DFT results

Calculations on Sn₃MnKO₈ (space group Cm) with r²SCAN+U yield an average volume per atom of 13.2 Å^3/atom. With r2SCAN meta-GGA, we obtain for MnSrF₆ (space group R3̄m) an average volume per atom of 12.4 Å^3/atom. Calculations on MnTi₃C₃N (space group Pm3̄m) with r2SCAN meta-GGA yield an average volume per atom of 9.7 Å^3/atom. Calculations on AcTe (space group Pm-3m) with DFT (PBE) yield an average volume per atom of 33.7 Å^3/atom. With DFT (PBE), we obtain for Fe2WO6 (space group I4122) an average volume per atom of 39.7 Å^3/atom. In the lab, Fe2WO6 (Pbcn) shows a volume of 10.59 Å³/atom (diffraction). With r2SCAN meta-GGA, we obtain for FeMnTl₃S₄ (space group P1) an average volume per atom of 26.9 Å^3/atom. With r2SCAN meta-GGA, we obtain for IrFeMn₄ (space group P4/mmm) an average volume per atom of 13.5 Å^3/atom. With HSE06 hybrid DFT, we obtain for Cu₃TlS₂ (space group P6₃/mmc) an average volume per atom of 27.0 Å^3/atom. Calculations on HfBa₂S₄ (space group I4/mmm) with r²SCAN+rVV10 yield an average volume per atom of 27.3 Å^3/atom. Calculations on Ir₂ScB₂ (space group Fddd) (NSP calculation) with r2SCAN meta-GGA yield an average volume per atom of 13.8 Å^3/atom. With r²SCAN+U, we obtain for Fe₂Ni₃O₆ (space group C2/m) an average volume per atom of 10.0 Å^3/atom. With r²SCAN+U, we obtain for V₃RbO₆ (space group C2/m) an average volume per atom of 15.1 Å^3/atom. Calculations on AuLuGe (space group F4̄3m) with r2SCAN meta-GGA yield an average volume per atom of 21.8 Å^3/atom. As measured, AuLuGe (P63mc) has a volume of 19.68 Å³/atom (diffraction). Calculations on TiAlAc₂O₆ (space group R3̄) with r²SCAN+U yield an average volume per atom of 12.3 Å^3/atom. Calculations on YFeN2 (space group P4/mmm) with r2SCAN meta-GGA yield an average volume per atom of 11.7 Å^3/atom. With DFT (PBE), we obtain for GaRhTi₆ (space group Pm3̄) an average volume per atom of 16.1 Å^3/atom.